Crystal; Space group; Case; Method; Remark; Calculated band gap E_g [eV]; experimental value
W3TiS6Se2; P3m1; -; DFT-HSE06; -; 0.00; -
SnTiSe4; P-3m1; -; DFT (LDA); -; 0.00; -
CaRu2ZrO6; R32; -; DFT-PBEsol; -; 0.00; -
In2S3; R-3m; -1% uniaxial strain along [1-100]; PBE+D3(BJ); -; 0.48; unstrained In2S3 (I41/amd): band gap 2.12 eV (powder, optical characterisation)
InGaAl2O6; R3; -3.6% biaxial strain in the (10-10) plane, other dimensions held; DFT (LDA); -; 3.82; -
GaAl3N4; P3m1; under uniaxial strain of +1.6% in the [0001] direction, other dimensions fixed; WC; -; 3.05; Al0.75Ga0.25N (alloy, wurtzite, P63mc): band gap 5.25 eV (film, 300 K, deep-UV photoluminescence)
epsilon-FeSi; -; -; DFT-HSE06; doubtful: the step to a band edge, which was taken from another method's bands, may not hold here; 1.45; band gap 0.06 eV (ε, B20)
Ta5NbC6; C2/m; uniaxial strain ε = +1.6% along [100]; DFT-r2SCAN; -; 0.00; -
CaGa2; P6/mmm; started as P-3m1; DFT-r2SCAN; -; 0.00; -
SnPI; Cm; shear strain of +3.38% between the [010] and [001] directions; PBE+D3; doubtful: the k-points may have missed a band edge, or a crossing of bands; 0.47; -
PbPdO2; Imma; -; DFT-PBE; -; 0.00; -
Ge7S3Se4; R3m; R3m configuration, 43% heteroatomic pairs; DFT-r2SCAN; -; 0.37; -
wurtzite AlN; -; (10-10) biaxial strain, ε = +1.6%; HSEsol; -; 5.65; unstrained AlN (wurtzite, P63mc): band gap 6.0 eV (300 K)
1T-HfS2; P-3m1; +2.25% shear strain between [1-100] and [0001]; GW (G₀W₀@PBE); -; 1.78; unstrained HfS2 (P-3m1): band gap 2.0 eV (indirect)
In3GaTe2Se2; F222; at 4.5 GPa; DFT-r2SCAN; -; 0.00; -
LaAs3O8; Cm; at 3 GPa; HSE06@PBE; -; 2.18; -